crystal, space group, system, theory, remark, result, observed
CsRbThBaS4, P2/m, -, HSE06, -, heat of formation -1.96 eV atom⁻¹, -
Mg4Sb5As3, P1, -, r2SCAN, -, static relative permittivity 10.4, -
Hf4TaW3Si4, I-42m, -2.25% biaxial strain parallel to (001), MACE-MPA-0 (machine-learned potential), without LO-TO splitting, highest optical phonon frequency at Γ 358 1/cm, -
YNi4Ge, Cmmm, -, r2SCAN, -, a-axis length 5.001 angstrom; cell parameter along the b axis 8.302 angstrom; lattice parameter c 3.967 angstrom; density 7.993 g/cc; nearest-neighbor distance averaged over all atoms 2.477 angstrom; average distance from Ge to its 8 nearest neighbors 2.418 angstrom, -
V2RhSi2, P4/mbm, -, PBEsol, -, volume 13.0 Å³ per atom, -
Sn2GeSi, Pmm2, "+1.5% biaxial strain in the (001) plane, other dimensions held", GFN1-xTB (tight binding), -, elastic strain energy 5.690 meV per atom; mean biaxial stress (tension positive) 2.128 GPa, -
Li2In2S3Se, C2, -, PET-MAD-S 1.6 (machine-learned potential), -, lowest optical-branch frequency at the BZ center (negative for an imaginary mode) 82.43 1/cm, -
TaO, P4/nmm, uniaxial [001] strain of -1.2%, PBEsol, -, volume 11.2 Å³ per atom, unstrained TaO (Fm-3m): volume = 10.50 Å³/atom (diffraction)
SiGeS2Se2, P-3m1, -, rVV10, -, B0 39 GPa, -
Lu6N3S2O, C2/m, -, PBEsol, -, θD^el 407.4 K, -
ZnAlBO4, I-4, -, HSE06, -, volume 10.2 Å³ per atom, -
Pb5S2Te3, C2/m, -, TPSS, -, hole conductivity effective mass (directional harmonic mean) 0.141 mₑ, -